First-principles data

DFT-HSE06 run on Ti₄SnO₁₀ [No. 2] finished: energy of formation = -2.9 eV/atom
r2SCAN+U run on Ca₄Fe₁₄O₂₅ [No. 150] finished: volume = 12 Å³/atom
DFT-r2SCAN run on AuI [No. 154] finished: energy of formation = 0.0 eV/atom; vs measured: AuI (P42/ncm): formation enthalpy = 0.2 kcal/mol (298 K)
DFT-r2SCAN run on NaSr₅Zn₆O₁₂ [No. 31] finished: energy of formation = -2.1 eV/atom
learned potential, on a structure that it relaxed and DFT didn't run on full-Heusler ScAu₂Al(110), slab: large finished: adsorption energy of H by a learned potential, on a structure that it relaxed and DFT didn't = -0.37 eV, adsorption energy of S by a learned potential, on a structure that it relaxed and DFT didn't = -2.60 eV, adsorption energy of H less that of S by a learned potential, on a structure that it relaxed and DFT didn't = 2.23 eV
the study of adsorption in HSE06+D4 (starting from r2SCAN's structures) run on Fe₂Mo₃O₁₂(100) [No. 230] finished: adsorption energy of OH by HSE06+D4 = 2.00 eV
DFT-r2SCAN run on Rb₂BaCu₄O₈ [No. 12] finished: energy of formation = -1.2 eV/atom
r2SCAN+rVV10 run on Ra₄Bi₃ [No. 220] finished: calculated band gap = 0.0 eV
DFT-r2SCAN run on La₂InAlTa₂O₁₀ [No. 15] finished: energy of formation = -3.2 eV/atom
DFT-HSE06 run on Ag₂CdSnSe₃S [No. 8] finished: calculated band gap = 0.8 eV
DFT-r2SCAN run on LiGaBr₄ [No. 82] finished: electronic permittivity by r2SCAN = 2.87
DD-RSH-CAM with spin-orbit coupling run on InBF₄ [No. 62] finished: calculated band gap = 7.0 eV
r2SCAN+U+rVV10 run on Cr4O5F2 [P1] finished: energy of formation = -2.5 eV/atom
DFT-r2SCAN run on FeRhIrGe(112) [No. 119] finished: work function = 4.8 eV
DFT-r2SCAN run on La₂YTaO₅Se₂(010) [No. 63] finished: surface energy = 0.3 J/m2
r2SCAN+U run on AgCu₅Ge₅BO₁₈ [No. 1] finished: bulk modulus = 70 GPa
DFT-r2SCAN run on Be₂SbI [No. 122] finished: net moment = 0.0 μB/atom
DFT-r2SCAN run on LuThSi₂ [No. 15] finished: shear modulus = 45 GPa, Young's modulus = 116 GPa
DFT-r2SCAN run on GaAsSe [No. 55] finished: energy of formation = -0.5 eV/atom
r2SCANh run on Na3LiW4Mo2Se8 [P-1] finished: calculated band gap = 1.7 eV
DFT-r2SCAN run on HfTi₇N₈ [No. 225] finished: shear modulus = 193 GPa, Young's modulus = 474 GPa
DFT-r2SCAN run on Ba₇Ge₂S₆ [No. 44] finished: bulk modulus = 38 GPa
r2SCAN+rVV10 run on HgBeTe₂ [No. 122] finished: calculated least direct gap = 1.47 eV
DFT-r2SCAN run on HfZr₂CTe [No. 62] finished: shear modulus = 62 GPa, Young's modulus = 158 GPa
DFT-r2SCAN run on Ni3S4 [Fd-3m] finished: energy of formation = -0.5 eV/atom; vs measured: formation enthalpy = -301.1 kJ/mol (298.15 K, assessed value in thermochemical tables)
r2SCAN+rVV10 run on AlP [No. 186] finished: density = 2.35 g/cm³, energy above competing phases = -559 meV/atom, cohesive energy = 4.37 eV/atom; vs measured: AlP (F-43m): cohesive energy = 193 kcal/mol (four-coordinate structure); AlP (cubic, F-43m): density = 2.4 g/cm³ (300 K)
DFT-HSE06 run on LiCu₃Si₂O₆ [No. 12] finished: calculated band gap = 3.3 eV
DFT-HSE06 run on PbHfO₄ [No. 18] finished: calculated least direct gap = 2.82 eV
DFT-r2SCAN run on Mg12Zn7Al2 [Cmmm] finished: energy of formation = -0.1 eV/atom
DFT-r2SCAN run on Fe₅Rh₄Al [No. 38] finished: net moment = 1.8 μB/atom
DFT-r2SCAN run on Fe₄Si [No. 166] finished: energy of formation = -0.2 eV/atom
DFT-r2SCAN run on CsPt50 [I4/m] finished: volume = 16 Å³/atom